DFT results

Pd₇Zn (space group Fm-3m); PBEsol; volume: 14.4 Å³/atom
RuCoAl (space group Cmcm), -1.6% (001) biaxial strain; r2SCAN+rVV10; volume: 12.5 Å³/atom
Sc2Co (space group I4/mcm); MS-B86bl; volume: 18.9 Å³/atom [experiment: volume 19.04 Å³/atom (diffraction)]
TaGe₂ (space group I4/mcm); AM05; volume: 17.6 Å³/atom [experiment: TaGe2 (P6222): volume 15.79 Å³/atom (diffraction)]
La₂TlO₄F (space group C2/m); r2SCAN; volume: 14.8 Å³/atom
Ca4N2HI (space group R-3m); PBEsol; volume: 18.7 Å³/atom
Bi (space group I4/mmm); r2SCAN (remark: doubtful: it relaxed to a cell whose proportions differ from the given one's by over 8%); volume: 31.9 Å³/atom [experiment: Bi (R-3m): volume 35.07 Å³/atom (78 K, diffraction)]
TaWMoAs₃ (space group R3); HISS+SOC; volume: 16.1 Å³/atom
Ba₂Ti₃O₈ (space group C2/m); HSE06; volume: 14.3 Å³/atom
MgMnPt₂ (space group Pmmm), external pressure of 4.5 GPa; SevenNet-0 (machine-learned potential); volume: 15.3 Å³/atom
ordered Sr₀.₅Ca₀.₅Au (space group Fm-3m); r2SCAN; volume: 25.6 Å³/atom
YMn2Si2 (space group Fmmm); HISS (remark: doubtful); volume: 18.1 Å³/atom
ordered InP₀.₈Sb₀.₂ (space group Cm); N12; volume: 26.6 Å³/atom
ordered Cs₀.₅KRb₀.₅AuP (space group Pm), -1% (001) biaxial strain; PET-MAD-S 1.6 (machine-learned potential); volume: 30.5 Å³/atom
BaCuAs (space group P-6m2); r2SCAN; volume: 25.0 Å³/atom
EuMn₂P₂ (space group P-3m1); HSE12s (remark: doubtful); volume: 22.6 Å³/atom
Pb₄CdS₃Se₂ (space group I4mm); r2SCAN; volume: 26.7 Å³/atom
Hf₂SnS₂Se₄ (space group P3m1), +3% (0001) biaxial strain; r2SCAN+D3(BJ); volume: 25.6 Å³/atom
NdFe₂Si₂ (space group I4/mmm); TM; volume: 15.0 Å³/atom
VGeBi (space group I4mm); HSEsol; volume: 18.2 Å³/atom
ScHfSnN (space group P-3m1); PET-OMAD-S (machine-learned potential); volume: 16.4 Å³/atom
Mg2Cd2S3Se (space group Cm); PET-OMAD-S (machine-learned potential); volume: 24.5 Å³/atom
FeB (space group P-6m2); HSE06; volume: 7.8 Å³/atom [experiment: FeB (Pnma): volume 8.23 Å³/atom (300 K, diffraction)]
CsMg4PAs2 (space group P4/mmm), +2% biaxial strain in the (100) plane; LDA; volume: 25.6 Å³/atom
YPt₂Ag (space group I4/mmm); BEEF-vdW; volume: 18.9 Å³/atom
MoCo (space group Pmma); MS1; volume: 12.6 Å³/atom
La₃SbAs₂ (space group Immm); r2SCAN; volume: 31.6 Å³/atom
SnSe₂ (space group Fdd2); SG4; volume: 34.4 Å³/atom [experiment: SnSe2 (P-3m1): volume 25.74 Å³/atom (diffraction)]
Zr₃NbN₄ (space group Pmm2); PBEsol; volume: 11.4 Å³/atom
PdIn (space group Pm-3m), -0.8% axial strain in the [110] direction; LDA; volume: 16.8 Å³/atom
PbZn₃TeSe₃ (space group Pm); PET-MAD-S 1.6 (machine-learned potential); volume: 26.9 Å³/atom
GaAl3N3P (space group Cm), -1.5% biaxial strain in the (010) plane; PBEsol; volume: 12.6 Å³/atom